DFT results

compound & symmetry & case & functional & remark & result & observed \\
\hline
TaF3Br & C2/m & - & rVV10 & doubtful & hole conductivity effective mass (directional harmonic mean) 2.650 m_e & - \\
RuNi$_{2}$Pt$_{2}$Pd & P4/mmm, #123 & - & HSEsol & - & DOS within ~0.2 eV of E$_{F}$ 0.501 states/eV per atom; spin polarization near the Fermi level -13.65 %; largest local magnetic moment (spin contribution) 1.214 Bohr magnetons & - \\
Sc$_{2}$TaCo & Imm2, #44 & - & PBEsol+DMFT & - & maximum PM-phase persistent d-shell moment 0.260 Bohr magnetons; largest equal-time local magnetic moment of any d shell 1.460 Bohr magnetons; m*/m$_{band}$ 1.164 & - \\
CaMnO$_{2}$ & P4/mmm, #123 & parallel magnetic moments & HSE06 & - & magnetization M 0.87 μB per atom & - \\
Ba$_{3}$Sr$_{3}$Ir$_{3}$Al$_{2}$Ga & Cm, #8 & uniaxial [010] strain of +1.6% & HSE06 & - & DOS within ~0.4 eV of E$_{F}$ 0.660 states/eV per atom; E(ε) − E(0) 1.244 meV per atom; uniaxial stress (tension positive) 0.655 GPa & - \\
Hf$_{3}$C$_{2}$ & P-3m1, #164 & - & HSE06 & - & computed VBM–CBM gap 0.00 eV & - \\
NaLi$_{2}$Ba$_{3}$SbBi$_{2}$ & Cm, #8 & - & PBEsol & - & electron effective mass 0.27 m_e & - \\
B27 iron monoboride & - & - & PBEsol & - & a-axis lattice constant 5.354 Å; lattice constant b 2.940 Å; unit-cell parameter c 3.969 Å; mass density 7.086 g/cm3; average distance from each atom to its closest neighbor 1.958 Å & a = 5.493 Å (polycrystal, XRD, on the paper's own axes), density = 6.75 g/cm³ \\
Nb4Mn & I4/m & - & r2SCAN & - & mass density 8.567 g/cm3; average distance from each atom to its closest neighbor 2.707 Å; a-axis lattice constant 7.211 Å; unit-cell parameter c 3.180 Å; average distance from the Nb site to its 14 nearest neighbors 2.971 Å & - \\
V$_{2}$FeCo$_{3}$ & C2, #5 & under biaxial strain of +4.5% in the (001) plane & MS-B86bl & doubtful & DOS within ~0.2 eV of E$_{F}$ 1.034 states/eV per atom; spin polarization near the Fermi level -31.45 %; largest local magnetic moment (spin contribution) 2.378 Bohr magnetons & - \\
Zn4SSe2Te & Pmm2 & - & PBEsol & - & electron effective mass 0.10 m_e & - \\
Ti$_{4}$FeNi$_{3}$ & P4/mmm, #123 & cell parameters taken from Ti$_{4}$FePd$_{3}$ & PBEsol & - & DOS within ~0.2 eV of E$_{F}$ 1.217 states/eV per atom & - \\
Zr$_{3}$NiGe$_{2}$Si$_{2}$ & Pmm2, #25 & pressurized to 15 GPa & PBEsol & - & average volume per atom 15.2 A^3/atom & - \\
LuCoGaO$_{4}$ & Cm, #8 & pressurized to 12 GPa & r2SCAN & - & magnetization M 0.00 μB per atom & - \\
manganese perrhenate & P-3m1, #164 & - & rVV10 & not the ground state & magnetization M 0.45 μB per atom & - \\
AlB2-type manganese diboride & - & - & r2SCAN & not the ground state & DOS within ~0.2 eV of E$_{F}$ 0.411 states/eV per atom; average electron speed at the Fermi level 3.660 10⁵ m/s; spin polarization near the Fermi level 45.79 %; G$_{VRH}$ 111.5 GPa; E$_{Hill}$ 265.3 GPa; C11 464.8 GPa & - \\
MoMn$_{3}$S$_{4}$ & P-43m, #215 & - & SOGGA & doubtful & magnetization M 1.12 μB per atom & - \\
Y3Rh2LiIn3 & P-62m & - & r2SCAN & - & DOS within ~0.2 eV of E$_{F}$ 0.544 states/eV per atom & - \\
Sr3Ga & P4/mmm & - & PBEsol & doubtful & average electron speed at the Fermi level 3.064 10⁵ m/s & - \\
C$_{8}$H$_{6}$Br$_{4}$ & P-1, #2 & pressurized to 4 GPa & HSE06+D3 & - & longest center-to-vertex distance in the C coordination polyhedron 1.473 Å; volume strain ε$_{V}$ -20.66 % & - \\
Eu$_{2}$AgAuAs$_{2}$ & P-6m2, #187 & uniaxial [1-100] strain of +2% & MACE-MPA-0 (machine-learned potential) & - & E(ε) − E(0) 2.167 meV per atom; uniaxial stress (tension positive) 1.414 GPa & - \\
TiCo4Al3 & I4/mmm & at 9 GPa & r2SCAN & - & DOS within ~0.2 eV of E$_{F}$ 0.461 states/eV per atom; spin polarization near the Fermi level 72.59 %; largest local magnetic moment (spin contribution) 0.479 Bohr magnetons & - \\
La$_{2}$Fe$_{2}$O$_{3}$S$_{2}$ & I4/mmm, #139 & - & v2-sregTM & - & DOS within ~0.2 eV of E$_{F}$ 0.383 states/eV per atom; spin polarization near the Fermi level -13.53 %; largest local magnetic moment (spin contribution) 3.368 Bohr magnetons & ordered moment = 3.3 μB (anti-Sr2MnO2Mn2Sb2 type, tetragonal, for Fe, 1.8 K, neutron powder diffraction) \\
LiS & P63/mmc & +1.5% biaxial strain in the (0001) plane & vdW-DF3-opt1 & - & electron effective mass 0.54 m_e & - \\
NaCl-type strontium monoxide & - & under biaxial strain of +3% in the (110) plane, other dimensions fixed & r2SCAN & - & electron effective mass 0.53 m_e & unstrained SrO (Fm-3m): electron mass = 0.77 m_e (polaron, Hall mobility) \\
Mg$_{2}$Ga$_{2}$S$_{2}$Se$_{3}$ & P-3m1, #164 & - & SevenNet-l3i5+D3(BJ) (machine-learned potential) & - & lowest Γ-point phonon frequency excluding acoustic modes (imaginary reported as negative) 33.28 cm⁻¹ & - \\
Cr3Si-type Mo$_{3}$Pt & - & - & PBEsol & - & DOS within ~0.2 eV of E$_{F}$ 0.905 states/eV per atom & - \\
RbKSc2Sb2O & I4mm & - & PBEsol & - & DOS within ~0.2 eV of E$_{F}$ 0.053 states/eV per atom & - \\
Fe2Co3Al & C2/m & - & PET-OMat-S (machine-learned potential) & - & average volume per atom 11.6 A^3/atom & - \\
Ni$_{4}$Cu$_{3}$Zn & I4/mmm, #139 & under biaxial strain of -2.4% in the (100) plane & PBEsol & - & E(ε) − E(0) 16.48 meV per atom; average in-plane normal stress (+ tensile, − compressive) -10.46 GPa & - \\
Mn3Ge & P63/mmc & at 12 GPa & PET-OMat-S (machine-learned potential) & - & average volume per atom 11.1 A^3/atom & - \\
Rh$_{2}$TiGe & Fm-3m, #225 & - & SevenNet-0 (machine-learned potential) & - & enthalpy of formation -0.77 eV/atom & - \\